Simulation summary

According to mBEEF, ordered TlBr0.8I0.2(100) surface [C2/m, no. 12] (film 13.5 angstroms in thickness) has an ionization potential (IP) of 5.86 eV.
According to BLYP, Sn2AsTe [R-3m, no. 166] has a mean density of states in a window of roughly ±0.4 eV centred on EF of 0.470 states/eV per atom.
At the r²SCAN0 level, a neutral missing O atom (3-fold site) in SrSiV2O8 [P-3, no. 147] (36-site supercell) (remark: doubtful) shows a computed maximum gap around the Fermi energy of 3.695 eV.
At the DFT (LDA) level, Zn2Hg2S3Te(11-20) surface [P3m1, no. 156] (film 8.1 angstroms in thickness) shows an EA of 4.42 eV.
At the DFT-HSE06 level, Zn2SrRb2Se2S2 [Cm, no. 8] shows a computed E_gap of 2.80 eV.
At the vdW-DF-cx level, a slab cut parallel to the (100) plane of PdLa3 (~7 Å thick, outermost La replaced by Y) shows a work function of 2.34 eV.
At the DFT-PBEsol level, Al4RhCoIr [Amm2, no. 38] shows an average volume per atom of 14.0 A^3/atom.
At the DFT-HSE06 level, the (110) surface plane of lanthanum(III) selenide (La2Se3) [P21/m, no. 11] (film 11.3 angstroms in thickness) shows an EA of 4.03 eV.
At the r²SCAN+D3(BJ) level, a neutral missing N atom (site 2 of 5) in ordered Ga0.2Al0.8N [Cm, no. 8] (50-site supercell) shows a net spin magnetisation per cell of 1 μ_B and a maximum spin magnetic moment on a single atom of 0.073 μ_B.
At the PET-OMat-S (machine-learned potential) level, Sn substituting for Al in ScW2Al4 [I4/mmm] (1 in 16) shows an energy of substitution of 0.95 eV.
According to DFT-PBEsol, Sn2InCu(110) surface [P4/mmm, no. 123] (film 6.8 angstroms in thickness) has a computed E_gap of 0.00 eV.
At the DFT-HSE06 level, In substituting for Bi in Sr3Pd4Bi2Sb2 [P-3m1] (1 in 8) shows a mean density of states in a window of roughly ±0.4 eV centred on EF of 0.269 states/eV per atom.
At the DFT-PBEsol level, the (110) surface of YScIrNi [F-43m] (9.2 Å film) shows an E_surf of 1.37 J m-2.
According to PET-OMAD-S+D3(BJ) (machine-learned potential), a two-dimensional (2D) nanosheet of ordered In0.75Ga0.25Se [Cm, no. 8] (1L) has a ΔEf of -0.34 eV/atom.
At the DFT-r2SCAN level, a neutral La interstitial in Al4Au3La2Ge [P-4m2, no. 115] (30-site supercell) shows a maximum displacement of a host atom from its unrelaxed position of 2.352 Å.
At the optB88-vdW level, Al substituting for Sn in Mg7Sn [I4/mmm] (1 in 9) shows a mean density of states in a window of roughly ±0.4 eV centred on EF of 0.387 states/eV per atom.
At the PET-OMAD-S (machine-learned potential) level, SnZnCa [P63mc, no. 186] shows an average volume per atom of 22.8 A^3/atom. Experimentally, SnZnCa (P63mc) has a volume of 23.86 Å³/atom (diffraction).
According to rev-vdW-DF2, Au2Nb(11-20) surface [P6/mmm, no. 191] (film 4.6 angstroms in thickness) (remark: doubtful: it includes the strain energy of another functional's geometry) has an E_surf of 1.67 J m-2.
According to r²SCAN+D3(BJ), P replacing S (site 2 of 3) in ordered GeS1.5Se0.5 [Cm, no. 8] (8.33% P-doped) has a net spin magnetisation per cell of 1 μ_B and a maximum spin magnetic moment on a single atom of 0.461 μ_B.
According to DFT-PBEsol, RhNaRb2F6(110) surface [Fm-3m, no. 225] (film 6.0 angstroms in thickness) has an EA of 2.99 eV.
According to r²SCAN+SOC, WNbHf2C4(010) surface [C2/m, no. 12] (film 6.3 angstroms in thickness) has a mean density of states in a window of roughly ±0.2 eV centred on EF of 0.403 states/eV per atom.
According to r²SCAN+rVV10, BiAu2In [Pmmn, no. 59] has a mean density of states in a window of roughly ±0.4 eV centred on EF of 0.367 states/eV per atom.
According to HISS+SOC, a sheet of HfZr3Se8 [R-3m] (3 layers) has a computed E_gap of 1.11 eV.
At the rVV10 level, Zn substituting for Mo in γ-MoC [P-6m2] (1 in 18) (remark: doubtful: it includes the strain energy of another functional's geometry) shows an energy of substitution of 4.12 eV.